* Pb2Sn3HgS6 [Cm, no. 8]: PBEsol B_0 40 GPa
* SbAlPAs [Cc, no. 9]: MACE-MPA-0 (machine-learned potential) polycrystalline shear modulus in the Voigt-Reuss-Hill approximation 17.94 GPa, Young's modulus E in the Hill approximation 46.89 GPa, Poisson's ratio (Voigt–Reuss–Hill average) 0.307, v_L (polycrystal) 3.802 km/s, speed of sound (shear waves, polycrystal) 2.008 km/s, θ_D^el 232.5 K
* MoSi2-type Ti2Pd [I4/mmm]: r2SCAN min. optical phonon freq. at Γ (imag. as negative) 151.9 1/cm, phonon-induced electrical resistivity parallel to the basal plane at 300 K 13.87 uOhm cm, 300 K lattice-scattering resistivity along c 20.00 uOhm cm, λ_e-ph 0.297, mean free path l_e of conduction electrons at 300 K 7.810 nm
* CsRbIn2I6 [Cm], on the lattice of CsRbIn2Br6: DSH calculated band gap E_g 3.6 eV
* In2Ga4P3As3 [P3m1, no. 156]: PET-OMat-S (machine-learned potential) (remark: without LO-TO splitting) top zone-centre optical mode 351 1/cm
* CaNi2AgZn2 [P-3m1, no. 164], with the lattice vectors of CaAu2AgZn2: HSE06 min. optical phonon freq. at Γ (imag. as negative) 55.43 1/cm
* BaHfIrAl [F-43m, no. 216]: HSE06 calculated E_g (direct) 1.173 eV, hole effective mass (harmonic mean over directions) 0.181 m₀
* RbNa2AgSO [Pmn21, no. 31]: vdW-DF3-opt2 hole effective mass (harmonic mean over directions) 2.160 m₀
* brookite TiO2 [Pbca], -1.6% uniaxial strain along [001]: PBEsol static dielectric constant 63 [experimental value: unstrained TiO2 (brookite, Pbca): static permittivity = 80 (natural mineral sample)]
* MnFeAl2 [P4/mmm], +2% biaxial strain in the (100) plane: r2SCAN+SOC total magnetic moment per atom 0.6 μB per atom [experimental value: unstrained MnFeAl2 (alloy, Pm-3m): saturation moment per atom = 0.4725 μB (5 K, vibrating sample magnetometry)]
* In4N2PAs [R3m, no. 160]: MACE-MPA-0 (machine-learned potential) volume per atom 21 Å³/atom
* PtPd2In [P4/mmm]: PET-MAD-S 1.6 (machine-learned potential) min. optical phonon freq. at Γ (imag. as negative) 98.43 1/cm